Computed values

GaAu$_{3}$ (Pm$\bar{3}$m, cubic)
functional: revPBE
density of states within about 0.2 eV of the Fermi energy: 0.363 states/eV per atom
average Fermi velocity: 9.289 10⁵ m/s

FeCo3 (Pmm2)
functional: DFT (LDA)
density of states within about 0.2 eV of the Fermi energy: 1.395 states/eV per atom
average Fermi velocity: 1.893 10⁵ m/s
degree of spin polarisation around E$_{F}$: -23.46 %
maximum atom-resolved spin moment: 2.205 μB

Al$_{12}$MoTaTi$_{2}$ (P4/mmm, tetragonal), under +4.5% shear between [110] and [001]
functional: WC
density of states within about 0.4 eV of the Fermi energy: 0.344 states/eV per atom

TiSiO$_{4}$ (P$\bar{6}$m2, hexagonal)
functional: r²SCAN+D3(BJ)
remark: doubtful
electron effective mass m*: 6.57 m0

SnSb$_{2}$Te$_{4}$, isolated sheet
functional: DFT (LDA)
remark: without LO-TO splitting
ω$_{max}$(Γ): 174 cm-1

Pt$_{6}$SiGe$_{2}$ (P$\bar{6}$, hexagonal)
functional: DFT-PBEsol
density: 16.64 g/cc
nearest-neighbor distance averaged over all atoms: 2.460 angstrom
a-axis lattice constant: 6.661 angstrom
unit-cell parameter c: 3.491 angstrom
mean first-shell distance at the Pt site: 2.702 angstrom

In2GaAlSe6 (P-6m2)
functional: MACE-MPA-0 (machine-learned potential)
VRH shear modulus G: 13.58 GPa
E$_{Hill}$: 37.76 GPa
elastic stiffness c11: 77.78 GPa
elastic stiffness c12: 68.37 GPa
elastic stiffness c13: 32.43 GPa
elastic stiffness c33: 97.71 GPa

rock-salt CsH (Fm-3m)
functional: DFT-PBEsol
a-axis lattice constant: 6.260 angstrom
density: 3.627 g/cc
nearest-neighbor distance averaged over all atoms: 3.130 angstrom
experiment: a = 6.39 Å (powder, 300 K), density = 3.4 g/cm³ (B1)

In$_{6}$Ni$_{6}$Ho (P6/mmm, hexagonal)
functional: DFT-PBE
volume per atom: 17 Å^3/atom

TaAsCl, isolated sheet, uniaxially strained by +3.2% along a shortest lattice vector, transverse dimensions unchanged
functional: WC
theoretical bandgap energy: 0.0 eV

Ga-II (I$\bar{4}$3d, cubic), under biaxial strain of +1% in the (111) plane, other dimensions fixed
functional: DFT-PBE
density of states within about 0.2 eV of the Fermi energy: 0.436 states/eV per atom
E$_{strained}$ − E$_{unstrained}$: 1.117 meV/atom
mean in-plane normal stress in the tension-positive convention: 0.926 GPa

CsHSO4 (P21/c), -1.5% biaxial strain in the (100) plane, other dimensions held
functional: PBE+D3(BJ)
theoretical bandgap energy: 5.8 eV